{"formula": "ilmenite-type ZnTiO3", "observed": "band gap = 3.1 eV", "xc": "HSE06", "calculated least direct gap [eV]": 4.77}
{"formula": "HfWO4", "sg": "P-1", "xc": "r2SCAN", "calculated least direct gap [eV]": 1.03}
{"formula": "Li2ZnSnS4", "sg": "Pc", "observed": "band gap = 2.87 eV (powder, diffuse reflectance)", "xc": "HSE06", "calculated least direct gap [eV]": 3.36, "calculated band gap with spin-orbit coupling [eV]": 3.35}
{"formula": "BaIn2Te4", "sg": "Cccm", "xc": "HSE06+D3", "calculated least direct gap [eV]": 1.84, "calculated band gap with spin-orbit coupling [eV]": 1.31, "density [g/cm³]": 5.89, "energy above competing phases [meV/atom]": -52}
{"formula": "TlSmS2", "sg": "R-3m", "xc": "HSE06", "remark": "4f levels left out", "calculated least direct gap [eV]": 3.08, "calculated band gap with spin-orbit coupling [eV]": 2.18}
{"formula": "Suzuki-type Li6MgCl8", "sg": "Fm-3m", "xc": "HSE06", "calculated least direct gap [eV]": 7.58}
{"formula": "Sr2Ti3O8", "sg": "C2/m", "xc": "HSE06", "calculated least direct gap [eV]": 4.71, "density [g/cm³]": 4.31, "energy above competing phases [meV/atom]": 29}
{"formula": "HgZnGeS4", "sg": "I-4", "xc": "HSE06", "calculated least direct gap [eV]": 2.46, "calculated band gap with spin-orbit coupling [eV]": 2.43}
{"formula": "Ca2BiVO6", "sg": "Cmc2_1", "xc": "HSE06", "calculated least direct gap [eV]": 4.21, "calculated band gap with spin-orbit coupling [eV]": 4.03}
{"formula": "AuI", "sg": "P42/ncm", "xc": "HSE06", "calculated least direct gap [eV]": 2.61, "calculated band gap with spin-orbit coupling [eV]": 1.96}
{"formula": "NdHf2F11", "sg": "Ibam", "xc": "HSE06", "remark": "4f levels left out", "calculated least direct gap [eV]": 8.98}
{"formula": "Cs3AcF6", "sg": "P2_1/c", "xc": "HSE06", "calculated least direct gap [eV]": 7.52}
{"formula": "ilmenite ZnSnO3", "observed": "optical gap = 3.7 eV (at an unstated temperature, by optical absorption), band gap = 3.7 eV (powder, optical absorption)", "xc": "HSE06", "calculated least direct gap [eV]": 3.50, "calculated band gap with spin-orbit coupling [eV]": 3.43, "density [g/cm³]": 6.75, "energy above competing phases [meV/atom]": 60}
{"formula": "Ag3VS4", "sg": "P-43m", "xc": "HSE06", "calculated least direct gap [eV]": 1.97, "calculated band gap with spin-orbit coupling [eV]": 1.72}
{"formula": "HfZrO4", "sg": "P2_1/c", "xc": "HSE06", "calculated least direct gap [eV]": 5.39}
{"formula": "rhombohedral K2Sn2O3", "xc": "HSE06", "calculated least direct gap [eV]": 1.74}
{"formula": "BaTe2F10", "sg": "C2/c", "xc": "HSE06", "calculated least direct gap [eV]": 6.70, "calculated band gap with spin-orbit coupling [eV]": 6.46}
{"formula": "Mg8ZnN6", "sg": "P6_3/mcm", "xc": "HSE06", "calculated least direct gap [eV]": 2.20, "density [g/cm³]": 3.08, "energy above competing phases [meV/atom]": 53}
{"formula": "K2Th2Se5", "sg": "Cmcm", "xc": "HSE06", "calculated least direct gap [eV]": 2.84, "calculated band gap with spin-orbit coupling [eV]": 2.75}
{"formula": "CoAs2O6", "sg": "P-31m", "xc": "HSE06", "calculated least direct gap [eV]": 4.03}
{"formula": "Ag(C4H6N2S)(NO3)", "sg": "P2_1/c", "xc": "HSE06", "calculated least direct gap [eV]": 4.04, "calculated band gap with spin-orbit coupling [eV]": 4.03}
{"formula": "CsGdSiS4", "sg": "P2_12_12_1", "xc": "HSE06", "calculated least direct gap [eV]": 3.96}
{"formula": "Li2Ga7", "sg": "Cm", "xc": "HSE06", "calculated least direct gap [eV]": 0.91}
{"formula": "ScAl(BO3)2", "sg": "R-3", "xc": "HSE06", "calculated least direct gap [eV]": 6.80}